{"formula": "3R-MoS2", "sg": "R3m", "xc": "PBE+D3(BJ)", "elastic constant C44 [GPa]": 23.40, "experiment": "C44 = 16.9 GPa (3-layer polytype, Raman interlayer shear modes)"}
{"formula": "RuCoSi2", "sg": "P4/mmm", "case": "(110) surface, 4.1 Å film", "xc": "PBE", "work function [eV]": 4.94}
{"formula": "trigonal Cd2SnSe2Te", "sg": "P-3m1", "case": "(11-20) surface, 4.2 Å film", "xc": "PBE+D3", "electron affinity [eV]": 3.85}
{"formula": "orthorhombic Sn2MgO5", "sg": "Cmcm", "case": "(001) surface, 5.1 Å film", "xc": "rigid-ion Morse (force field)", "surface energy [J/m²]": 2.04}
{"formula": "monoclinic NiPtSi2", "sg": "Pm", "xc": "AM05", "density of states within about 0.4 eV of the Fermi level [states/eV per atom]": 0.295}
{"formula": "rhombohedral Ga2SbBi", "sg": "R3m", "xc": "PBE", "lattice constant a [Å]": 4.469, "lattice constant c [Å]": 21.93, "density [g/cm³]": 6.175, "mean distance to the nearest neighbour [Å]": 2.716, "shortest distance between two atoms [Å]": 2.694}
{"formula": "monoclinic NbTi2Zr2N5", "sg": "C2/m", "case": "(100) surface, 17.9 Å film", "xc": "r2SCAN", "density of states within about 0.2 eV of the Fermi level [states/eV per atom]": 0.353}
{"formula": "hexagonal ZrSiC2", "sg": "P63mc", "case": "(10-10) surface, 8.5 Å film", "xc": "PBE", "remark": "doubtful: it includes the strain energy of another functional's geometry", "surface energy [J/m²]": 1.15}